DFT results

With DFT (r2SCAN), we obtain for Bi₂O₂Te [I4/mmm] (+2.4% biaxial strain in the (100) plane, other dimensions held) a density of states within about 0.2 eV of the Fermi level of 0.039 states/eV per atom, an energy relative to the unstrained cell of 11.34 meV/atom and a mean in-plane stress, positive in tension of 3.720 GPa.

Calculations on NaTlIn2ICl3 [Pm] with DFT-PBEsol yield a mean electron effective mass of 0.50 m_e.

With r2SCAN+rVV10, we obtain for C₃H₉ClSi [P2₁/m] (at 1.5 GPa) a volume of 9.5 Å³/atom. When C3H9ClSi (P21/m) at ambient pressure is measured, the volume is 11.72 Å³/atom (157 K, diffraction).

With hybrid DFT (HSE06), we obtain for InGa3AsSb3 [Amm2] (on the lattice of InAl3AsSb3) a calculated smallest direct gap of 0.439 eV and a median energy of the optical transitions of 3.628 eV.